Simulation summary

At the r2SCAN meta-GGA level, K2IrTlH6 (Fm-3m) shows a density of 5.68 g cm⁻³, an energy above the convex hull of competing phases of 31 meV per atom and an E$_{coh}$ of 2.82 eV/atom.

According to PBE+U, MnNaAsPO$_7$ (P1) has a density of 3.67 g cm⁻³.

According to r²SCAN+U, MnSiO3 (Pbcn) has a density of 3.73 g cm⁻³ and an energy above the convex hull of competing phases of 6 meV per atom. Measurements on MnSiO3 (P-1) find a density of 3.72 g/cm³ (298 K).

According to r2SCAN meta-GGA, the La-Cu-Al compound LaCuAl$_3$ (I4mm) has an E$_{form}$ of -0.5 eV/atom.

At the r2SCAN meta-GGA level, the Gd-Pt-Hg-In compound GdPt$_2$HgIn$_6$ (I4/mmm) shows a largest atom-resolved magnetic moment of 7.19 μ_B, a volume magnetization μ$_{0M}$ of 0.00 T, an abs((N_↑ − N_↓)/(N_↑ + N_↓)) at E$_F$ of 0.0 % and an energy advantage of parallel spin alignment over the best alternative arrangement of -2 meV per magnetic atom.

According to an optimally tuned hybrid (PBE-based, with a spin-orbit correction), zinc-blende ZnTe has a computed lowest direct band gap minus fundamental band gap from the optimally tuned hybrid of 0.00 eV.

At the r2SCAN meta-GGA level, lead iron oxide (PbFeO$_3$) (Pm$\bar{3}$m) (remark: the magnetic order is undecided) shows a largest atom-resolved magnetic moment of 3.22 μ_B, a volume magnetization μ$_{0M}$ of 0.81 T, an abs((N_↑ − N_↓)/(N_↑ + N_↓)) at E$_F$ of 44 % and an energy advantage of parallel spin alignment over the best alternative arrangement of 2 meV per magnetic atom. In experiments on PbFeO3 (charge-ordered orthorhombic perovskite superstructure, Cmcm), the ordered moment is 3.8 μB (for Fe, 2 K, neutron powder diffraction).

At the r2SCAN meta-GGA level, cesium thallium fluoride (Cs$_2$Tl$_7$F$_9$) (R3) shows a magnetic moment per atom of 0.0 μ_B/atom.

At the r2SCAN meta-GGA level, anti-K2NiF4-type Ba$_4$As$_2$O shows a density of 5.14 g cm⁻³, an energy above the convex hull of competing phases of -18 meV per atom and an E$_{coh}$ of 4.16 eV/atom.

At the r2SCAN meta-GGA level, the Mn-Pd-Hg compound MnPdHg$_8$ (Pm) shows a density of 12.35 g cm⁻³, an E$_{coh}$ of 1.19 eV/atom and a density of states at the Fermi level of 0.29 per eV per atom.

According to HSE06 hybrid DFT, GaLiSi$_2$N$_4$ (I$\bar{4}$) has an E$_{form}$ of -1.0 eV/atom.

At the r2SCAN meta-GGA level, spinel MnLu$_2$S$_4$ shows a largest atom-resolved magnetic moment of 4.28 μ_B, a volume magnetization μ$_{0M}$ of 0.00 T and an energy advantage of parallel spin alignment over the best alternative arrangement of -6 meV per magnetic atom.

At the r2SCAN meta-GGA level, La4RhGe2 (I-42d) shows an E$_{form}$ of -0.8 eV/atom.

According to r²SCAN+rVV10, Cs$_3$Si$_5$H (P6$_3$/mmc) has a density of 2.77 g cm⁻³, an energy above the convex hull of competing phases of 214 meV per atom and an E$_{coh}$ of 3.15 eV/atom.

At the DFT (PBE) level, H$_3$B$_7$O$_9$ (C2) shows a density of 0.71 g cm⁻³, an energy above the convex hull of competing phases of 30 meV per atom and an E$_{coh}$ of 6.00 eV/atom.

At the DFT (PBE) level, the Lu-Fe-Co compound LuFe$_3$Co$_2$ (P6/mmm) shows a largest atom-resolved magnetic moment of 2.48 μ_B, a volume magnetization μ$_{0M}$ of 1.38 T, an abs((N_↑ − N_↓)/(N_↑ + N_↓)) at E$_F$ of 64 % and an energy advantage of parallel spin alignment over the best alternative arrangement of 69.9 meV per magnetic atom.

At the r²SCAN+U level, FeMn$_2$SbO$_6$ (R3) shows a magnetic moment per atom of 0.5 μ_B/atom. Experiment gives FeMn2SbO6 (ilmenite-type, Fe/Sb disordered, R-3) a saturation moment per atom of 0.435 μB (ceramic, 10 K, SQUID magnetometry).

According to r²SCAN+rVV10, YHBr (R-3m) has a mean atomic volume of 20 Å³/atom.

At the r2SCAN meta-GGA level, the Mg-Cd compound MgCd$_3$ (R$\bar{3}$m) shows an E$_{form}$ of 0.0 eV/atom. Measurements on MgCd3 (P63/mmc) find a formation enthalpy of -20.8 kJ/mol, or -0.0538 eV/atom (298 K).

According to r2SCAN meta-GGA, lithium silver carbide (LiAgC$_2$) (P$\bar{6}$m2) has a density of 3.52 g cm⁻³, an energy above the convex hull of competing phases of 428 meV per atom and an E$_{coh}$ of 4.58 eV/atom.

According to r²SCANh, MgCN2 (R-3m) has a magnetic moment per atom of 0.0 μ_B/atom.

At the r²SCAN with independent particles and HSE06's gap level, rubidium calcium hydride (Rb$_2$CaH$_4$) (I4/mmm) (gap: HSE06, wavelength: 589, thickness: 500) shows an electronic contribution to the relative permittivity at the independent-particle level of 2.69.

At the a fit to the RPA's screening (on r²SCAN's bands) level, GaAgGeSe$_4$ (I$\bar{4}$) shows an inverse screening length of 1.20 Å⁻¹.

At the DFT (PBE) level, cesium lithium chloride (CsLiCl$_2$) (P4/nmm) shows a density of 2.97 g cm⁻³, an energy above the convex hull of competing phases of 14 meV per atom and an E$_{coh}$ of 3.23 eV/atom.

At the r2SCAN meta-GGA level, Ca11N8 (P-1) shows a magnetic moment per atom of 0.0 μ_B/atom.

At the r²SCANh level, strontium aluminum lead hydride (SrAlPbH) (R$\bar{3}$m) shows a mean atomic volume of 25 Å³/atom.

At the r²SCAN+rVV10 level, HgTlSi5As3 (R3m) shows a modulus of rigidity (G) of 19 GPa and an elastic modulus (E) of 47 GPa.

According to r2SCAN meta-GGA, rubidium sodium hydride (RbNa$_2$H$_3$) (Immm) has an E$_{form}$ of -0.3 eV/atom.

According to r2SCAN meta-GGA, ThIr2P2 (P3121) has a magnetic moment per atom of 0.0 μ_B/atom.

At the HSEsol level, Al1 K2 P2 Rb1 (Ibam, #72) shows an E$_{form}$ of -0.5 eV/atom.

At the r²SCAN+rVV10 level, CuEuSeF (P4/nmm) shows a bulk modulus B$_0$ of 73 GPa.

At the DFT (PBE) level, titanium vanadium sulfide (TiVS$_2$) (P$\bar{3}$m1) shows a computed VBM–CBM gap of 0.0 eV.